DFT results

formula & symmetry & case & functional & remark & result & experiment \\
\hline
Ni9Ga3C & No. 123 & (001)-plane biaxial strain: +1.5% & GGA-PBE & doubtful: the average over energy may be far from the value at the Fermi level itself, and can even change the other way & DOS within ~0.4 eV of EF 0.692 states/eV per atom & - \\
barium zinc tungstate & No. 225 & -1.2% [110] uniaxial strain & GGA-PBEsol & without LO-TO splitting & highest optical phonon frequency at Γ 815 cm^-1 & unstrained Ba2ZnWO6 (Fm-3m): highest zone-centre phonon = 822 cm⁻¹ (powder, Raman) \\
KScO2 & No. 166 & ε = +3% along [1-100], all other strain components zero & GGA-PBEsol & without LO-TO splitting & highest optical phonon frequency at Γ 505 cm^-1 & - \\
lead-tin yellow type I (Pb2SnO4) & No. 135 & - & PBEsol0 & - & calculated direct band gap 3.882 eV & - \\